GFN1-xTB (tight binding) run on TaSi5C6 [P3m1], -1.6% isotropic strain within the (11-20) plane finished: atomic volume = 11 Å3/atom
PBE+D3(BJ) run on Ge2S3Se [P3m1] finished: atomic volume = 20 Å3/atom
GFN1-xTB (tight binding) run on zirconium titanium nitride ZrTi3N4 [R-3m] finished: atomic volume = 9 Å3/atom
PET-OMat-S (machine-learned potential) run on Sb10Te3 [R-3m], +3% biaxial strain in the (0001) plane finished: atomic volume = 34 Å3/atom [expt.: unstrained Sb10Te3 (R-3m): volume = 30.84 Å³/atom (293 K, diffraction)]
PET-OMat-S (machine-learned potential) run on SnGe3O8 [Cmmm], -1.2% uniaxial strain along [010] finished: atomic volume = 10 Å3/atom
PET-OMat-S (machine-learned potential) run on Pb3STe2 [I4/mmm], -0.8% isotropic strain within the (001) plane finished: atomic volume = 32 Å3/atom
PBE run on TaSi4C5 [P3m1] finished: atomic volume = 11 Å3/atom
PBE run on barium lead titanium oxide Ba2PbTiO6 [Fm-3m], P = 5 GPa finished: atomic volume = 14 Å3/atom
SevenNet-l3i5 (machine-learned potential) run on lead mercury tin sulfide Pb4HgSnS6 [P-3m1] finished: atomic volume = 26 Å3/atom
PBEsol run on NaAsTe2 [P4/mbm], at 3 GPa finished: atomic volume = 24 Å3/atom
Stillinger-Weber (force field) run on Cd2HgS2Se [P3m1], +0.8% isotropic strain within the (0001) plane finished: atomic volume = 26 Å3/atom
PBEsol run on intermetallic LiLaIn6 [P4/mmm], uniaxial [110] strain of +3% (remark: doubtful: the k-mesh, or the interpolation on it, may be too coarse) finished: atomic volume = 24 Å3/atom
PBEsol run on intermetallic RhCo7 [C2/m] finished: atomic volume = 11 Å3/atom
PET-MAD-S 1.6+D3(BJ) (machine-learned potential) run on AlTaO4 (aluminum tantalate) [C2/m], +0.75% isotropic strain within the (001) plane finished: atomic volume = 12 Å3/atom [expt.: unstrained AlTaO4 (C2/m): volume = 11.73 Å³/atom (diffraction)]
PET-OMAD-S (machine-learned potential) run on titanium tungsten oxide TiWO5 [Pmn2_1], uniaxial [010] strain of -1% finished: atomic volume = 13 Å3/atom
MACE-MPA-0 (machine-learned potential) run on La2PbGeO6 [I4/m] finished: atomic volume = 15 Å3/atom
PBE run on SnGe4Si [Imm2] finished: atomic volume = 25 Å3/atom
PW91 run on Sn6Pb5Si [P1] finished: atomic volume = 39 Å3/atom
LDA run on intermetallic ZrNi4Zn [F-43m], uniaxial [001] strain of +0.8% finished: atomic volume = 12 Å3/atom
PBE run on cobalt palladium silicide CoPdSi2 [Pmc2_1] finished: atomic volume = 13 Å3/atom
PBEsol run on diamond-cubic germanium finished: atomic volume = 23 Å3/atom [expt.: volume = 22.63 Å³/atom (298 K, diffraction)]
PET-OMat-S+D3(BJ) (machine-learned potential) run on gallium aluminum nitride GaAlN2 [C2/m] finished: atomic volume = 10 Å3/atom
PET-OMat-S (machine-learned potential) run on aluminum indium antimonide AlIn3Sb4 [Cm] finished: atomic volume = 35 Å3/atom
PET-OMat-S (machine-learned potential) run on CuBiOTe [P4/nmm], +1% biaxial strain in the (001) plane finished: atomic volume = 20 Å3/atom
PET-MAD-S 1.6 (machine-learned potential) run on barium strontium silicide BaSrSi4 [P2/m] finished: atomic volume = 25 Å3/atom
PBEsol run on γ''-iron mononitride finished: atomic volume = 9 Å3/atom [expt.: volume = 9.99 Å³/atom (diffraction)]
PET-OMAD-S (machine-learned potential) run on gamma-MoC [P-6m2] finished: atomic volume = 10 Å3/atom
MACE-MPA-0 (machine-learned potential) run on magnesium zinc oxide MgZnO2 [P3m1], +1% isotropic strain within the (0001) plane finished: atomic volume = 12 Å3/atom
PBEsol run on Ga7AlAs8 [P3m1] finished: atomic volume = 23 Å3/atom
CHGNet 0.3.0 (machine-learned potential) run on thallium copper tantalum sulfide TlCu2TaS4 [Ama2], -2.4% isotropic strain within the (001) plane finished: atomic volume = 24 Å3/atom [expt.: unstrained TlCu2TaS4 (Ama2): volume = 23.07 Å³/atom (diffraction)]
MACE-MPA-0+D3(BJ) (machine-learned potential) run on In3P2As [P3m1], P3m1 chemical order, 17% hetero-pairs finished: atomic volume = 27 Å3/atom
PBE run on hafnium zirconium oxide Hf3ZrO8 [P-4m2], +3% isotropic strain within the (110) plane finished: atomic volume = 12 Å3/atom